formula	symmetry	system	experiment	method	remark	result
K2HgCl4	C2/m	-	K2HgCl4 (Pnma): volume 30.60 Å³/atom (diffraction)	SevenNet-0+D3(BJ) (machine-learned potential)	doubtful: it relaxed to a cell whose proportions differ from the given one's by over 8%	cell volume per atom 28.1 Å3/atom
Nb4Ag	I4/m	-	-	DFT (r2SCAN)	-	C33 227.7 GPa; C44 50.24 GPa; Hill-averaged Poisson ratio 0.355; polycrystalline P-wave velocity 5.059 km s⁻¹; polycrystalline shear wave velocity 2.399 km s⁻¹; Θ_D (elastic) 306.2 K
NaP3O8	C2/m	-3% [001] uniaxial strain	-	QSGW	-	calculated E_g (direct) 9.761 eV
Ba3In2As2P2	Cm	+1.5% biaxial strain in the (001) plane, other dimensions held	-	GW (G0W0 from r2SCAN)	-	calculated E_g (direct) 1.034 eV
HgGeBi2	I-42d	-	-	DFT (PBEsol)	-	cell volume per atom 34.4 Å3/atom
Mn5C3	I4/mcm	-	-	DFT (PBEsol)	without LO-TO splitting	highest Γ-point phonon frequency 769 1/cm
cadmium aluminum oxide (CdAl2O4)	Imma	-	-	DFT (r2SCAN)	-	polycrystalline shear wave velocity 4.199 km s⁻¹; Θ_D (elastic) 636.7 K
Pt5ZnSi	P4/mmm	-	-	DFT (LDA)	doubtful	electronic density of states near the Fermi level (within about 0.2 eV) 0.634 states/eV per atom
oxygen (O)	C2/m	P = 6 GPa	-	PBEsol+D3(BJ)	-	cell volume per atom 9.3 Å3/atom
Na2Bi2O2SSe	Cmm2	atomic ordering with Cmm2 symmetry	-	SCAN+rVV10	doubtful: it includes the strain energy of another functional's geometry	energy per atom referenced to the P4mm atomic arrangement 1.463 meV/atom
KLiSeO4	I-4m2	-	-	TASK	doubtful: a missing or small moment may come from starting with too little spin, or none	calculated VBM–CBM gap 0.00 eV
LiAgPb2Cl6	R3	-	-	DFT (PBEsol)	-	electron effective mass m* 1.37 m0